Simulation summary

According to HSE, trigonal InAlP2 [#156] (-2.25% strain along [0001], no Poisson relaxation) has a calculated E_g^dir of 2.415 eV. As measured, In0.5Al0.5P (zincblende random alloy, F-43m) has a smallest direct gap of 2.6 eV (film, low-temperature optical absorption).
According to r²SCAN, trigonal Sc2InAl3N6 [#164] (+1.6% biaxial strain parallel to (0001), zero out-of-plane strain) has a calculated E_g^dir of 2.500 eV.
At the DSH level, MgTe [F-43m] (+2.4% uniaxial strain along [001]) shows a calculated E_g^dir of 3.651 eV. Experiment gives unstrained MgTe (F-43m) a band gap of 3.6 eV.
According to r²SCAN, wolframite-type MgMoO4 (-2.4% (001) biaxial strain) has a calculated E_g^dir of 2.987 eV. Measurements on unstrained MgMoO4 (C2/m) find a band gap of 4.97 eV (single crystal, optical absorption edge).
According to r²SCAN+D3(BJ), tetragonal SrCaHf2N4 [#99] (+0.8% (001) biaxial strain) has a calculated E_g^dir of 2.003 eV.
At the vdW-DF2 level, trigonal GaAl5PAs5 [#156] (+2.4% biaxial strain parallel to (0001), zero out-of-plane strain) shows a calculated E_g^dir of 1.044 eV.
According to B1WC, tetragonal AgAlTe2 [#115] has a calculated E_g^dir of 1.470 eV. In the lab, AgAlTe2 (chalcopyrite, I-42d) shows a band gap of 2.27 eV (300 K).
According to GGA-PBEsol, rhombohedral InAl4P4Sb [#160] has a calculated E_g^dir of 0.659 eV.
According to HSE, tetragonal CuScS2 [#122] (shear strain of +3.38% between the [001] and [110] directions) has a calculated E_g^dir of 2.439 eV. Experiment gives unstrained CuScS2 (P3m1) a smallest direct gap of 2.3 eV (optical absorption).
According to DD-PBE0, tetragonal SrSiN2 [#122] has a calculated E_g^dir of 5.254 eV. In experiments on SrSiN2 (P21/c), the band gap is 4.2 eV (powder, diffuse reflectance).
According to r²SCANh, orthorhombic CaCdZn2S4 [#38] (under uniaxial strain of -0.75% in the [100] direction) has a calculated E_g^dir of 2.781 eV.
At the HSE level, Na2MgZrTe4 [P2/m] shows a calculated E_g^dir of 0.741 eV.
According to rVV10, W2CrSe4Te2 [P3m1] (remark: not the ground state; doubtful) has a calculated E_g^dir of 0.624 eV.
According to DD-RSH-CAM, YBS3 [C2/m] (+2.25% biaxial strain in the (001) plane, other dimensions held) has a calculated E_g^dir of 2.927 eV.
At the GW (G0W0@PBE) level, trigonal GaAl2Sb3 [#156] (2 GPa) shows a calculated E_g^dir of 1.145 eV.
At the TPSSh level, cubic Ba2TiPdO6 [#225] (constrained to the Ba2ZrPdO6 lattice) shows a calculated E_g^dir of 1.316 eV.
At the LDA level, orthorhombic Zn3HgS3Te [#25] (remark: doubtful: the gap is so narrow that the bands may be crossed or inverted) shows a calculated E_g^dir of 0.317 eV.
At the r²SCAN level, CaS2 [Immm] (on the lattice of BaS2) shows a calculated E_g^dir of 2.203 eV.
According to SCAN0, rock-salt CdS [#225] (+1% (111) biaxial strain) has a calculated E_g^dir of 3.575 eV. Experimentally, unstrained CdS (P63mc) has a band gap of 2.42 eV (bulk).
According to HSE12s, rhombohedral CsSnSb [#160] (constrained to the RbSnSb lattice) has a calculated E_g^dir of 0.650 eV.
According to LDA, β-HfMo2O8 [C2/c] (+2% biaxial strain in the (001) plane) has a calculated E_g^dir of 2.967 eV.
According to GW (G0W0@r²SCAN), rhombohedral BSe [#160] has a calculated E_g^dir of 4.231 eV.
According to HSE12, trigonal CsAg2ScP2O8 [#164] has a calculated E_g^dir of 4.761 eV, a hole effective mass (harmonic mean over directions) of 3.838 m_0, a G_Hill of 41.95 GPa, a Young's modulus (Voigt–Reuss–Hill average) of 107.6 GPa, a C11 of 162.0 GPa and a C12 of 71.57 GPa.
According to HSE12, monoclinic AlBN2 [#8] (+1% biaxial strain parallel to (010), zero out-of-plane strain) has a calculated E_g^dir of 4.353 eV.
According to HSE, tetragonal MgGa2SnN4 [#121] has a calculated E_g^dir of 2.437 eV, a hole effective mass (harmonic mean over directions) of 0.433 m_0, a G_Hill of 86.11 GPa, a Young's modulus (Voigt–Reuss–Hill average) of 220.2 GPa, a C11 of 225.1 GPa and a C12 of 133.3 GPa.
At the HSE level, NaBeN [Cmce] shows a calculated E_g^dir of 2.512 eV.
At the PBE0+SOC level, monoclinic Ag2Ga2SeSTe2 [#5] shows a calculated E_g^dir of 1.916 eV.
According to GLLB-SC, tetragonal SnGeSi4 [#119] has a calculated E_g^dir of 0.579 eV.
According to HSE, MgAu2O4 [I41/a] has a calculated E_g^dir of 2.956 eV.
According to r²SCAN+SOC, trigonal GaAl5P3As3 [#156] has a calculated E_g^dir of 1.880 eV.
According to optB88-vdW, rhombohedral Sc2Ga2AlN5 [#160] has a calculated E_g^dir of 2.230 eV.
According to HSE, TiSi3O8 [C2/m] has a calculated E_g^dir of 3.591 eV.